Simulation summary

orthorhombic TlBiCl4 (010) (Cmmm), t_film = 10.1 Å by PBEsol -> conduction band minimum below the vacuum level 4.6 eV
orthorhombic ScZrGa2Ge2 (Amm2) by PET-OMAD-S (machine-learned potential) (remark: without LO-TO splitting) -> top zone-centre optical mode 271 cm^-1
alpha-cadmium sulfate (100) (Pmn2_1), t_film = 13.0 Å by PBE+D3 -> conduction band minimum below the vacuum level 4.6 eV
trigonal InGaN2 (11-20) (P3m1), t_film = 8.4 Å by HSE06@PBE -> ionization energy 6.1 eV
trigonal praseodymium(III) oxide (P-3m1) by SevenNet-l3i5 (machine-learned potential) -> mean atomic volume 16 Å³/atom; vs experimental value: Pr2O3 (P321): volume 15.40 Å³/atom (diffraction)
D0a TaNi3 (100), t_film = 10.6 Å by PBE -> N(E) within ~0.2 eV of EF 0.597 states/eV per atom
NaTl-type LiCd (Fd-3m) by rSCAN -> calculated band gap Eg 0.0 eV
rhombohedral cesium dichloroiodide (11-20) (R-3m), t_film = 15.0 Å by LDA -> ionization energy 5.8 eV
tetragonal HfZr2TiO8 (I-4), Lu substituting for Zr (8-fold site), 25% Lu doping by PBE (remark: doubtful: the moment doesn't fit the electron count, so bands are partly filled on this k-mesh) -> net spin magnetization integrated over the cell 0.853 μB, largest single-site spin moment (m_max) 0.058 μB
monoclinic MnRh2Pd2In (Pm), Au substituting for Pd (next to 2 In, 3 Mn, 1 Pd and 6 Rh), 25% Au doping by r2SCAN -> N(E) within ~0.4 eV of EF 0.712 states/eV per atom, spin polarisation near the Fermi level 16.18 %, net spin magnetization integrated over the cell 9.015 μB, largest single-site spin moment (m_max) 3.982 μB
hexagonal cadmium sulfide (10-10), t_film = 10.7 Å by HSE06@PBE -> calculated band gap Eg 2.4 eV; vs experimental value: bulk CdS (P63mc): band gap 2.42 eV (bulk)
monoclinic AlGaO3 (100), t_film = 17.7 Å by PBEsol -> ionization energy 6.9 eV
tetragonal VNbO4 (100) (I-4m2), t_film = 3.9 Å by PBEsol -> E_surf 0.6 J m⁻²
Al2Cu (Cmcm), (010) surface, 5.8 Å film by r2SCAN+D3(BJ)-ATM -> E_vac − EF 4.5 eV
monoclinic NbSSe (Pm), 2D sheet, 2-layer stack by LDA -> E_vac − EF 6.1 eV
monoclinic HfTiSi2 (010) (P2_1/m), t_film = 3.7 Å by PBEsol -> E_vac − EF 4.2 eV
tetragonal CdInGaSe4 (I-4) by PBEsol -> bulk modulus 34 GPa
Ru3Cu3Al2 (R-3m), neutral Cu vacancy (next to 2 Cu and 6 Ru), 32-atom cell by LDA -> average nearest-neighbor outward relaxation at the defect site -0.075 Å, largest host-atom relaxation distance 0.225 Å
rhombohedral Zr2Ti3N5 (R-3m), P substituting for N (site 3 of 3), 20% P doping by SCAN -> N(E) within ~0.4 eV of EF 0.425 states/eV per atom
hexagonal ScAl2P3 (11-20) (P-6m2), t_film = 3.6 Å by PBE -> conduction band minimum below the vacuum level 4.6 eV
beta-silicon nitride, neutral native N interstitial, 28 atoms/cell by PBE -> largest host-atom relaxation distance 0.805 Å
Li3AlGa2O6 (C2/m) by PBEsol -> E_f -2.3 eV atom⁻¹
hexagonal WAsBr (P6_3mc) by PBE0@PBE -> calculated band gap Eg 1.8 eV
orthorhombic Zn2SSe (010) (Pmc2_1), t_film = 13.4 Å by SevenNet-l3i5+D3(BJ) (machine-learned potential) -> E_surf 0.6 J m⁻²
rhombohedral ScInAl2N4 (11-20) (R-3m), t_film = 4.6 Å by LAK (remark: doubtful: it includes the strain energy of another functional's geometry) -> E_surf 2.5 J m⁻²
trigonal WSSe (P3m1), Cl substituting for Se (site 1 of 4), 1-in-12 replacement by PBE+D3(BJ) -> substitution energy 1.1 eV
tetragonal Ga3AlAs4 (P-4m2), Si substituting for Ga (site 2 of 2), biaxial ε∥ = +1% on (001), doping level 1/12 by r2SCAN+rVV10 -> calculated width of the largest electronic gap close to EF 1.057 eV, calculated gap between the highest occupied and lowest unoccupied levels 0.000 eV; vs experimental value: Ga0.75Al0.25As (alloy, F-43m): band gap 1.81 eV (film, 300 K, direct, reflectivity)
monoclinic scandium aluminate (C2/m) by AM05 (remark: doubtful) -> orientationally averaged effective hole mass (harmonic average) 2.132 m₀
monoclinic Be3Cu (C2/m), neutral Be monovacancy (site 1 of 3), Cu-rich limit, 24-atom supercell by PET-OMat-S (machine-learned potential) -> E_form 0.7 eV
trigonal Ga2AsSb (11-20) (P3m1), t_film = 8.4 Å by PBE+D3(BJ) -> ionization energy 4.9 eV
rhombohedral tellurium trioxide (11-20) (R-3c), t_film = 7.6 Å by PBE+D4 (remark: doubtful: it includes the strain energy of another functional's geometry) -> E_surf 1.2 J m⁻²
rhombohedral CaMgSiCO6 (R3) by revTPSS (remark: doubtful: it includes the strain energy of another functional's geometry) -> energy of mixing ΔE_mix (reference states: CaMgC2O6 and CaMgSi2O6, both in space group R-3) 135.1 meV per atom